Simulation summary

tetragonal GdNi$_{2}$Ge$_{2}$ (I4/mmm) was studied in GGA-PBE, where its cell volume per atom equals 17 Å^3/atom.

Measurements on Cu2GeO4 (I41/amd) find an ordered moment of 0.89 μB (for Cu, 2 K, neutron powder diffraction). Within r²SCAN, spinel Cu$_{2}$GeO$_{4}$ is found to have a largest site-resolved magnetic moment of 0.67 Bohr magnetons and a μ$_{0M}$ of 0.00 T.

Within r²SCAN, tetragonal LaBe$_{2}$N$_{2}$ (I4/mcm) is found to have a G of 70.5 GPa and a Young modulus of 180 GPa.

Within GGA-PBE, tetragonal lead iodide (I4$_{1}$/amd) is found to have a net spin moment of 0.0 μ_B/atom.

Within r²SCAN, CsTlCd2Br6 (P1) (no spin) is found to have a cell volume per atom of 35 Å^3/atom.

Within r²SCAN, tetragonal BeAs$_{2}$ (I4$_{1}$/amd) is found to have a cell volume per atom of 19 Å^3/atom.

cubic Rb$_{2}$CoPtF$_{6}$ (Fm-3m) was studied in r²SCAN+U, where its density equals 5.84 g/cm³ and its signed distance to the hull of all other phases (positive above) equals 179 meV atom⁻¹.

trigonal ordered MnBr$_{1.5}$Cl$_{0.5}$ (P-3m1) was studied in GGA-PBE, where its cell volume per atom equals 26 Å^3/atom.